DFT results

According to r²SCAN+rVV10, NaMnCl4 (P2/c) has a V/N of 22.9 Å^3/atom.
According to r²SCAN+rVV10, cubic cadmium selenide (F-43m) has a V/N of 28.4 Å^3/atom. As measured, CdSe (P63mc) has a volume of 28.05 Å³/atom (diffraction).
At the r2SCAN level, pyrochlore Hg2Ni2OF6 shows a V/N of 12.6 Å^3/atom. In experiments on it, the volume is 12.51 Å³/atom (diffraction).
According to r2SCAN, Pr2Pd4P3 (I-4m2) has a V/N of 18.5 Å^3/atom.
At the r²SCAN+rVV10 level, Au3Ta7O19 (P6_3/m) shows a V/N of 12.0 Å^3/atom.
At the r2SCAN level, Ti5Al2CN2 (R-3m) shows a V/N of 12.7 Å^3/atom.
According to r²SCAN+rVV10, SrLaMgTaO6 (Pc) has a V/N of 12.6 Å^3/atom.
According to HSE06+D3, CdIn2GeN4 (Pmn2_1) has a V/N of 13.9 Å^3/atom.
According to r²SCAN+D4, Hg3F2 (Fdd2) has a V/N of 20.3 Å^3/atom.
According to r2SCAN, Mg3IrO6 (R-3) has a V/N of 10.8 Å^3/atom.
According to r2SCAN, PrTi2Ir2 (I4/mmm) has a V/N of 19.8 Å^3/atom.
At the r2SCAN level, LiAg3O4 (P2/m) shows a V/N of 12.2 Å^3/atom.
At the r²SCANh level, K2CuSb (Cmcm) shows a V/N of 32.5 Å^3/atom.
According to r2SCAN, BaNb4O6 (P4/mmm) has a V/N of 13.1 Å^3/atom.
At the r²SCAN+rVV10 level, MgHfO3 (R-3) shows a V/N of 11.4 Å^3/atom.
At the PBEsol level, chromium gallium carbide MAX phase shows a V/N of 10.8 Å^3/atom.
At the r²SCAN+rVV10 level, HfTi2N4 (Cmcm) shows a V/N of 10.2 Å^3/atom.
At the r2SCAN level, Ba5CdAl5 (P-6m2) shows a V/N of 33.2 Å^3/atom.
At the PBEsol level, Sc3Au (Cmcm) shows a V/N of 21.6 Å^3/atom.
According to r2SCAN, Sn3SbTe2 (Pnma) has a V/N of 31.0 Å^3/atom.
According to r2SCAN, CdZn3Se4 (I-42m) has a V/N of 24.1 Å^3/atom.
According to r²SCAN+rVV10, Y6WO12 (R-3) has a V/N of 13.4 Å^3/atom. When Y6WO12 (R-3) is measured, the volume is 13.48 Å³/atom (diffraction).
At the r²SCAN+rVV10 level, Pd7InGa2 (I4/mmm) shows a V/N of 16.0 Å^3/atom.
At the r2SCAN level, perovskite PrRuO3 shows a V/N of 12.4 Å^3/atom.